Computed values

Rb2AgSbBr6 in Fm-3m | DFT-PBEsol | harmonic mean of the directional hole effective masses 0.300 m_e
barium strontium oxide BaSrO<sub>4</sub> in I422, no. 97 | DFT (r2SCAN) | calculated direct gap E<sub>g</sub>,dir 3.134 eV
GaSBr in Pmmn | revPBE+D3 | lowest zone-centre optic mode frequency (negative when imaginary) -46.92 cm-1
thorium zirconium oxide ThZr<sub>2</sub>O<sub>6</sub> in C2/m, no. 12 | hybrid DFT (HSE06) | calculated direct gap E<sub>g</sub>,dir 6.340 eV
Pt-Ni-Cu-Al compound PtNi<sub>4</sub>CuAl<sub>6</sub> in Pm, no. 6, +1% axial strain in the [010] direction | DFT-PBE | mean atomic volume 12.8 A^3/atom
Cu<sub>2</sub>SSe in P-6m2, no. 187 | DFT-PBE | a-axis length 3.715 Å | cell parameter along the c axis 5.407 Å | crystallographic density D<sub>x</sub> 6.118 g/cm^3 | average nearest-neighbour interatomic distance 2.520 Å
MoReS2Te2 in Imm2, +1% biaxial strain in the (001) plane | DFT-PBEsol | E<sub>strain</sub> 1.016 meV/atom | average in-plane normal stress (+ tensile, − compressive) 0.664 GPa
cadmium zinc selenide Cd<sub>2</sub>ZnSe<sub>3</sub> in P3m1, no. 156 | WC | calculated energy band gap 0.53 eV [experiment: Cd2ZnSe3 (alloy, P63mc): band gap 1.99 eV (295 K, photoluminescence)]
Nb2C in P-3m1, +1.6% biaxial strain in the (0001) plane | DFT-PBEsol | mean atomic volume 14.1 A^3/atom
Co-Ag compound CoAg in P-6m2, no. 187 | rSCAN (remark: doubtful) | net magnetic moment μ 0.93 μB per atom
gallium aluminum nitride GaAlN<sub>2</sub> in P-6m2, no. 187 | PBE0 | calculated energy band gap 3.94 eV
KScTi2O6 in Pmm2, at 10 GPa | SevenNet-l3i5 (machine-learned potential) | mean atomic volume 11.7 A^3/atom
SnGeO<sub>2</sub> in P4mm, no. 99 | hybrid DFT (HSE06) | calculated energy band gap 1.03 eV
TaVN2 in P3m1 | r²SCAN+rVV10 (remark: doubtful: it includes the strain energy of another functional's geometry) | formation energy from the elements -1.16 eV/atom
platinum (Pt) in Fm-3m, no. 225, under an applied pressure of 12 GPa | SCAN | density of states N(E) averaged over approximately E<sub>F</sub> ± 0.2 eV 1.511 states/eV per atom | mean carrier speed at the Fermi energy 4.916 10⁵ m/s
CsPbI2Br in P4/mmm, at 1 GPa | DFT (LDA) | mean atomic volume 42.1 A^3/atom [experiment: CsPbI2Br (P21/m) at ambient pressure: volume 48.16 Å³/atom (295 K, diffraction)]